As measured, unstrained Ge2Mo (Pnma) has a volume of 15.65 Å³/atom (diffraction). PBEsol gives β-Ge$_2$Mo (-1% biaxial strain in the (001) plane) an atomic volume of 14.6 Å^3/atom.
GFN1-xTB (tight binding) predicts that Al$_2$GaInP$_4$ [Cm] has an atomic volume of 22.7 Å^3/atom.
PET-OMat-S (machine-learned potential) predicts that Mg7V [I4/mmm] (-1.2% biaxial strain in the (110) plane) (remark: doubtful) has an atomic volume of 21.4 Å^3/atom.
PBE predicts that FeRuSe$_2$Te$_2$ [P2/m] (+0.5% biaxial strain in the (100) plane) (remark: doubtful) has an atomic volume of 20.3 Å^3/atom.
PBE gives HfO$_6$Sc$_2$Sr [R32] an atomic volume of 13.0 Å^3/atom.
PBE predicts that CuGaSSe [I2$_1$2$_1$2$_1$] has an atomic volume of 21.1 Å^3/atom.
SCAN gives NbTa [Pm-3m] an atomic volume of 17.7 Å^3/atom.
PBEsol predicts that BaO$_6$SrZr$_2$ [Amm2] (+0.5% biaxial strain in the (001) plane) has an atomic volume of 14.5 Å^3/atom.
In experiments on CdS (P63mc), the volume is 25.12 Å³/atom (diffraction). optB88-vdW predicts that hexagonal CdS has an atomic volume of 26.1 Å^3/atom.
MACE-MPA-0 (machine-learned potential) predicts that K$_2$LaNdO$_4$ [I-4m2] has an atomic volume of 18.0 Å^3/atom.
PET-MAD-S 1.6 (machine-learned potential) gives Si$_4$TiV$_2$Zr [Pmmm] an atomic volume of 14.4 Å^3/atom.
PET-MAD-S 1.6 (machine-learned potential) predicts that K2Be2AsSb [P-6m2] has an atomic volume of 25.3 Å^3/atom.
PBE gives γ-N$_3$Nb$_4$ [I4/mmm] an atomic volume of 12.0 Å^3/atom.
PBE predicts that ClI$_2$RbSn [P4/mmm] (at 4 GPa) has an atomic volume of 37.2 Å^3/atom.
PBEsol gives HfO$_8$Ti$_2$Zr [C222] (+0.8% uniaxial strain along [001]) an atomic volume of 12.7 Å^3/atom.
PBE predicts that CaLa2TiO6 [P21/c] has an atomic volume of 13.9 Å^3/atom.
PBEsol predicts that Ge$_3$S$_4$Sn [Cmmm] has an atomic volume of 20.1 Å^3/atom.
MACE-MPA-0 (machine-learned potential) predicts that O$_4$TiV [Pnc2] has an atomic volume of 10.5 Å^3/atom.
EAM (force field) gives Al$_2$TaTi [P3m1] (remark: doubtful: it relaxed to a cell whose proportions differ from the given one's by over 8%) an atomic volume of 17.5 Å^3/atom.
When LaO4Ta (Cmc21) is measured, the volume is 13.63 Å³/atom (diffraction). BLYP predicts that LaO$_4$Ta [P2/c] has an atomic volume of 14.6 Å^3/atom.
PBE+D3(BJ) gives B$_2$NP [Pmm2] an atomic volume of 12.0 Å^3/atom.
PBE gives GeNiPt$_3$Si$_3$ [Pm] (-0.8% biaxial strain in the (001) plane) an atomic volume of 14.9 Å^3/atom.
PET-MAD-S 1.6 (machine-learned potential) predicts that PbSiCSn [Cm] (at 1 GPa) has an atomic volume of 20.8 Å^3/atom.
PBEsol predicts that N$_2$NbTi [P-6m2] has an atomic volume of 10.1 Å^3/atom.